Experiment gives unstrained SiC (P63mc) a volume of 10.34 Å³/atom (diffraction).
Task: estimate the GFN1-xTB (tight binding) result for 2H-SiC (P63mc) (uniaxial [1-100] strain of -1.2%).
Answer: cell volume per atom 11.2 Å3/atom

Q: What does r²SCAN give for AlZnAgTe3 (Cm)?
A: The conduction-band effective mass is 0.14 m₀.

Task: estimate the r²SCAN result for MoAs2 (C2/m) (external pressure of 5 GPa) (remark: without LO-TO splitting).
Answer: highest optical phonon frequency at Γ 322 1/cm

Q: What does HSE06 give for Rh3In (P63/mmc)?
A: The enthalpy of formation is -0.29 eV atom⁻¹.

Q: What does HSE06 give for ordered BaSe0.5S0.5 (P4/mmm)?
A: The calculated electronic band gap is 2.94 eV.

Q: What does HSE06 give for Sn3SiGe4 (Pmm2) (at 3 GPa) (remark: doubtful)?
A: The calculated electronic band gap is 0.23 eV.

Task: estimate the PBEsol result for SnGe3Si2N8 (R3m).
Answer: cell volume per atom 9.9 Å3/atom

Measurements on unstrained GaSb (zinc blende, F-43m) find a highest zone-centre phonon of 225.6 cm⁻¹ (Raman scattering).
Q: What does PBEsol give for GaSb-I (-3% biaxial strain parallel to (110)) (remark: without LO-TO splitting)?
A: The highest optical phonon frequency at Γ is 233 1/cm.

Task: estimate the MACE-MPA-0 (machine-learned potential) result for ordered Sn0.1Ge0.9 (Cm).
Answer: enthalpy of formation 0.02 eV atom⁻¹

Task: estimate the PBEsol+D3 result for Ga2AlP3 (I-4m2) (at 4.5 GPa).
Answer: calculated electronic band gap 1.38 eV

Task: estimate the PBEsol result for YAsO3 (R3m).
Answer: enthalpy of formation -2.48 eV atom⁻¹

Q: What does HISS+SOC give for YScZnAg (P4mm)?
A: The electronic DOS in a window of about ±0.2 eV centered on the Fermi energy is 0.495 states/eV per atom and the mean Fermi speed is 4.769 10⁵ m/s.

Task: estimate the N12 result for Sc2CdS4 (P-42m).
Answer: θD from the mean sound velocity 221.5 K

Task: estimate the LDA result for ZnNiBaCl6 (P312).
Answer: enthalpy of formation -1.55 eV atom⁻¹

Q: What does r²SCAN give for KInC2O6 (R-3)?
A: The lowest zone-center optical phonon frequency (negative if imaginary) is 106.4 1/cm, the average ε∞ is 2.611, the polarization-averaged long-wavelength refractive index is 1.616 and the signed birefringence (nε − nω) is -0.221.

Task: estimate the SevenNet-0+D3(BJ) (machine-learned potential) result for PNO2F6 (C2/m).
Answer: lowest zone-center optical phonon frequency (negative if imaginary) 15.71 1/cm

Task: estimate the HSE06 result for ZnRh3La2 (R-3m).
Answer: calculated electronic band gap 0.00 eV

Task: estimate the r²SCAN+D3(BJ)-ATM result for CaGeP2O8 (C2/m) (lattice parameters set to CaSnP2O8 values).
Answer: calculated min. direct gap 4.660 eV

Q: What does PBEsol+D3(BJ)+U give for GaZn2BaSi (I4mm)?
A: The electronic DOS in a window of about ±0.2 eV centered on the Fermi energy is 0.307 states/eV per atom.

Q: What does r²SCAN+D3(BJ)-ATM give for SrRaSeTe (R3m)?
A: The average ε∞ is 5.019, the polarization-averaged long-wavelength refractive index is 2.240 and the signed birefringence (nε − nω) is 0.010.

Q: What does PBEsol give for Ga3Rh (Pm-3m) (remark: doubtful)?
A: The mean Fermi speed is 4.233 10⁵ m/s.

Task: estimate the PBEsol result for Zr2YN3 (I4/mmm) (-1% biaxial strain parallel to (001)).
Answer: electronic DOS in a window of about ±0.2 eV centered on the Fermi energy 0.259 states/eV per atom, E_strain 4.535 meV/atom and mean biaxial stress (tension positive) -5.914 GPa

Q: What does r²SCAN give for Sn3Pb3S4Se2 (P3m1)?
A: The cell volume per atom is 26.5 Å3/atom.

Task: estimate the PBEsol result for AlZn3Sc4 (R-3m).
Answer: lowest zone-center optical phonon frequency (negative if imaginary) 97.84 1/cm, e-ph resistivity at 300 K (I ∥ ab) 32.84 μΩ-cm, c-axis electron-phonon resistivity at 300 K 33.11 μΩ-cm, λep 0.263 and electronic mean free path at T = 300 K 4.934 nm